Simulation summary

compound & symmetry & case & theory & remark & mean atomic volume [Å^3/atom] & experiment \\
\hline
Cu6SiGe & Pmm2 & -3% uniaxial strain along [100] & PBEsol & - & 11.9 & - \\
Al$_{2}$Cd$_{3}$Sr & P6/mmm & - & r²SCAN & - & 23.5 & - \\
CrScW$_{4}$ & Cm & - & HSE06 & - & 15.8 & - \\
V2CoIrSi2 & P-4m2 & -2% uniaxial strain along [110] & PET-MAD-S 1.6 (machine-learned potential) & - & 14.3 & - \\
CuNi$_{3}$Pt$_{4}$ & P4/mmm & uniaxial strain ε = +2% along [001] & HSE06 & doubtful & 13.7 & - \\
IrMo$_{2}$NiSi$_{2}$ & F$\bar{4}$3m & at p = 2 GPa & PBEsol & - & 15.1 & - \\
Ag8Pd & P-3m1 & - & PBEsol & - & 16.4 & - \\
2H-TaSe2 & P63/mmc & -1% uniaxial strain along [11-20] & r²SCAN+D3(BJ) & - & 22.1 & unstrained TaSe2 (P63/mmc): volume = 21.58 Å³/atom (diffraction) \\
NbSi2O6 & P-31m & +1.5% uniaxial strain along [0001] & SCAN+rVV10 & - & 9.1 & - \\
PtS$_{4}$Sn & I4$_{1}$md & - & PBEsol & - & 20.6 & - \\
CuAu-ordered CuGaS$_{2}$ & - & - & MS0 & - & 18.5 & CuGaS2 (I-42d): volume = 18.75 Å³/atom (diffraction) \\
ordered In$_{0.5}$Al$_{0.5}$As & P3m1 & - & r²SCAN & - & 25.5 & - \\
Pb₃AsClBr₂ & #123 & - & LDA & - & 30.9 & - \\
high-temperature cubic Ni$_{3}$Sn & - & - & PBEsol & - & 12.5 & volume = 13.37 Å³/atom (diffraction) \\
Ag3VSSe3 & R3m & - & HSE06 & - & 29.7 & - \\
CrF$_{6}$Tl & R$\bar{3}$ & - & SevenNet-0 (machine-learned potential) & - & 15.9 & - \\